First-principles data

When dihafnium nitride in P42/mnm, No. 136 is calculated with rVV10, the density of electronic states g(E) within roughly 0.2 eV on either side of the Fermi level is 0.425 states/eV per atom.
As measured, Ta (Im-3m) has a Poisson's ratio of 0.35 (bcc, soft annealed) and a longitudinal speed of sound of 4240 m/s (bcc (A2)). We ran GGA-PBEsol on elemental tantalum in Im-3m, No. 229 and found that its VRH Poisson's ratio is 0.344 and its longitudinal wave speed cL in a polycrystal is 4.236 km/s.
We ran r2SCAN+D3(BJ) on SrCaBr4 in P4/nmm, No. 129 and found that its average volume per atom is 33.4 Å3/atom.
When HfSnO4 in Cmmm, No. 65 (cell parameters taken from HfGeO4) is calculated with LDA (remark: without LO-TO splitting), the highest optical phonon frequency at Γ is 937 1/cm.
When In4P2AsSb in P-4m2, No. 115 (pressurized to 8 GPa) is calculated with HSE, the calculated bandgap is 0.97 eV.
We ran BLYP on HfZrN2 in P4/mmm, No. 123 (under biaxial strain of -3% in the (001) plane) and found that its density of electronic states g(E) within roughly 0.2 eV on either side of the Fermi level is 0.318 states/eV per atom, its average vF is 9.728 10⁵ m/s, its energy relative to the unstrained structure is 41.41 meV atom⁻¹ and its mean in-plane stress σ∥ (positive = tensile) is -19.46 GPa.
When LaScAl2O6 in I-42m is calculated with GGA-PBE (remark: doubtful: it includes the strain energy of another functional's geometry), the enthalpy of formation is -3.13 eV/atom.
When PdAu4Cu3Sn4 in C2/m, No. 12 (uniaxial strain ∥ [001]: -3.6%) is calculated with r²SCAN, the unit-cell edge length a is 5.858 Å, the lattice parameter b is 13.20 Å, the length of lattice vector c is 5.613 Å, the density ρ is 11.95 g cm⁻³, the nearest-neighbor distance averaged over all atoms is 2.702 Å and the min. Cu–1NN distance is 2.649 Å.
When NiZnGa4 in C2/m, No. 12 (under biaxial strain of -0.75% in the (001) plane) is calculated with MACE-MPA-0 (machine-learned potential), the energy relative to the unstrained structure is 0.680 meV atom⁻¹ and the mean in-plane stress σ∥ (positive = tensile) is -0.854 GPa.
When K2TlBiCl6 in Fm-3m, No. 225 is calculated with AM05, the average volume per atom is 36.8 Å3/atom.
When unstrained Cu2CdSnSe4 (I-42m) is measured, the volume is 24.26 Å³/atom (diffraction). When stannite copper cadmium tin selenide (under biaxial strain of -0.5% in the (001) plane) is calculated with PET-MAD-S 1.6 (machine-learned potential), the average volume per atom is 24.5 Å3/atom.
When In4Ga2P3As3 in Cm, No. 8 is calculated with r²SCAN, the unit-cell edge length a is 18.05 Å, the lattice parameter b is 4.135 Å, the length of lattice vector c is 8.297 Å, the density ρ is 5.051 g cm⁻³, the nearest-neighbor distance averaged over all atoms is 2.477 Å and the cell angle beta (conventional cell) is 103.3 deg.
When AuGaSTe in Fmmm (on the lattice of InGaSTe) is calculated with r²SCAN, the nearest-neighbor distance averaged over all atoms is 2.729 Å and the mean Au-site bond distance (CN = 4) is 2.556 Å.
When Pt2Co3Ge2Si3 in P3m1, No. 156 is calculated with GGA-PBEsol, the density of electronic states g(E) within roughly 0.2 eV on either side of the Fermi level is 0.863 states/eV per atom, the spin polarization around the Fermi energy is -37.05 % and the maximum site-projected spin moment is 1.112 μ_B.
When Mo3ReS6Se2 in Cm, No. 8 (+4.5% shear deformation between [100] and [010]) is calculated with GFN1-xTB (tight binding), the calculated bandgap is 0.00 eV.
When In4P2NSb in Cm, No. 8 is calculated with PET-MAD-S 1.6 (machine-learned potential), the GH is 30.03 GPa, the Hill-averaged Young's modulus is 78.54 GPa, the VRH Poisson's ratio is 0.308, the empirical Vickers hardness estimate is 4.535 GPa, the longitudinal wave speed cL in a polycrystal is 4.412 km/s and the transverse elastic wave velocity in the polycrystal is 2.325 km/s.